HfZr2TaSi4 in Pmmm | PBE (remark: doubtful: it includes the strain energy of another functional's geometry) | formation energy: -0.44 eV per atom
Pb2TiSnO6 in Pmm2, biaxial ε∥ = +0.75%, (001) plane | PBEsol | hole mass (harmonic mean over directions): 0.582 m_e | energy relative to the unstrained cell: 0.990 meV/atom | mean in-plane stress, positive in tension: 1.800 GPa
indium monotelluride in P-6m2 | PBE+D3(BJ) (remark: without LO-TO splitting) | highest zone-center phonon frequency: 204 cm⁻¹
LaBi2 in Cmmm, in the LaSn2 lattice | PBEsol | density of states within about 0.2 eV of the Fermi level: 0.436 states/eV per atom
MgZn2O3 in Cm, biaxial ε∥ = -1.5%, (001) plane | PBE | calculated smallest direct gap: 1.773 eV [observed: MgZn2O3 (alloy, P63mc): band gap 3.99 eV (film, optical transmission)]
MgZrBi2 in R-3m, -0.5% uniaxial strain along [0001] | PBEsol | volume: 26.8 Å³ per atom
VSeO4 in P21/c, ferromagnetic (010) sheets with alternating magnetization | r2SCAN | largest spin moment on one atom: 0.698 μB | energy relative to the ferromagnetic start: 0.76 meV per V atom
Cs2AgGaCl6 in P-3m1, +1.6% [0001] uniaxial strain | PBE | mean electron effective mass: 0.73 electron masses
MnHg3 in P4/mmm | LAK | calculated band gap: 0.00 eV
Cd2MgTe3 in I-4m2 | r2SCAN | bulk modulus: 39 GPa
PbSn4Se5 in I4/mmm, +0.75% [100] uniaxial strain | PBEsol | volume: 26.8 Å³ per atom
Ba2ScNbO6 in I4/mmm, in the Sr2ScNbO6 lattice | HSE06 | calculated smallest direct gap: 4.247 eV